| Crystal | Space group | Case | experimental value | Method | Remark | Calculated energy gap [eV] |
|---|---|---|---|---|---|---|
| tetragonal Ni2Au2Co | I4mm, tetragonal | - | - | DFT-PBEsol | - | 0.00 |
| orthorhombic Al2BAs3 | Imm2, orthorhombic | - | - | hybrid DFT (HSE06) | - | 1.41 |
| tetragonal InAgSe2 | P42/m, tetragonal | - | InAgSe2 (chalcopyrite, I-42d): band gap = 1.25 eV | DFT-PBEsol | doubtful: it relaxed to a cell whose proportions differ from the given one's by over 8% | 1.99 |
| TlLuTe2 | P63/mmc | - | - | CAM-B3LYP+SOC | - | 2.75 |
| hexagonal Cr5Ge3C | P63/mcm, hexagonal | - | - | DFT-PBEsol | - | 0.00 |
| rhombohedral AsCl3 | R-3, rhombohedral | at a pressure of 1.5 GPa | - | GW (G0W0 from PBEsol) | - | 5.57 |
| tetragonal CuSrSeF | P4/nmm, tetragonal | in the unit cell of SrCuSF | CuSrSeF (P4/nmm): optical gap = 2.8 eV (at an unstated temperature, by optical transmission, on a film) | HSEsol | - | 2.95 |
| hexagonal BiNaRb2 | P63/mmc, hexagonal | in the unit cell of K2NaBi | - | BEEF-vdW | doubtful: the gap is so narrow that the bands may be crossed or inverted | 0.02 |
| orthorhombic Sn2SrSe3 | Immm, orthorhombic | -2.4% axial strain in the [010] direction | - | HSE03 | - | 0.80 |
| KOH | R3m | - | - | BLYP | - | 3.30 |
| C3H6N10O3 | P1 | - | - | DD-r2SCANH | - | 3.41 |
| CdI2-type HfS2 | - | - | band gap = 1.96 eV (n-type) | r2SCAN+D3(BJ) | - | 1.36 |
| tetragonal NOBrF4 | I4cm, tetragonal | at a pressure of 1 GPa | - | HSE06+D3 | - | 3.10 |
| monoclinic ordered Ag4Al1.5Ga1.5 | Pm, monoclinic | Pm-ordered, unlike-pair fraction 67% | - | hybrid DFT (HSE06) | - | 0.00 |
| tetragonal CuYSi | P4/nmm, tetragonal | - | - | TPSS | - | 0.00 |
| tetragonal Al3Ru2 | I4/mmm, tetragonal | - | - | hybrid DFT (HSE06) | - | 0.00 |
| tetragonal Ni2LaS4 | I41/a, tetragonal | ISPIN = 1 | - | hybrid DFT (HSE06) | doubtful: it relaxed to a cell whose proportions differ from the given one's by over 8% | 0.00 |
| triclinic C8H6N2O2Te4 | P-1, triclinic | +1% (010) biaxial strain | - | HSE06+D3(BJ) | - | 0.00 |
| orthorhombic Bi3SnGaZn | Imm2, orthorhombic | sheared by +6.75% between the [001] and [100] axes | - | hybrid DFT (HSE06) | - | 0.00 |
| rhombohedral AlGa4BN6 | R3, rhombohedral | - | - | hybrid DFT (HSE06) | - | 4.07 |
| tetragonal ordered BaMg2Zn0.5Cd0.5Au | P4mm, tetragonal | - | - | hybrid DFT (HSE06) | - | 0.00 |
| monoclinic ordered Al0.25In0.125Ga0.625As0.875Sb0.125 | Pm, monoclinic | -0.5% axial strain in the [001] direction | - | hybrid DFT (HSE06) | - | 0.46 |
| hexagonal CoZr3Hf3Sb2 | P-62m, hexagonal | - | - | r2SCAN+rVV10 | - | 0.00 |
| monoclinic Cs2H2Te | C2/c, monoclinic | - | - | sX-LDA | - | 2.93 |
| cubic perovskite NbKO3 | - | +3% axial strain in the [001] direction | - | DD-PBE0 | - | 2.62 |
| orthorhombic ordered Sn0.2Ge0.8S | Immm, orthorhombic | - | - | DFT (r2SCAN) | - | 0.00 |
| trigonal NbZrSe2Te2 | P-3m1, trigonal | in the unit cell of ZrTiSe2Te2 | - | DFT (r2SCAN) | - | 0.00 |
| rhombohedral AlCoSc2O6 | R3, rhombohedral | - | - | DFT-PBEsol | - | 1.19 |
| tetragonal Na2H4InO4F | P4/nmm, tetragonal | - | - | GW (G0W0 from r2SCAN) | - | 6.24 |
| triclinic C28H12F4N4O2S2 | P-1, triclinic | - | - | HSEsol | - | 0.73 |
| orthorhombic Mn2CaO3 | Cmmm, orthorhombic | - | - | PBEsol+DMFT | - | 0.55 |
| rhombohedral Ge6SnTe8 | R-3, rhombohedral | sheared by +1.5% between the [11-20] and [0001] axes | - | r2SCAN0 | - | 0.89 |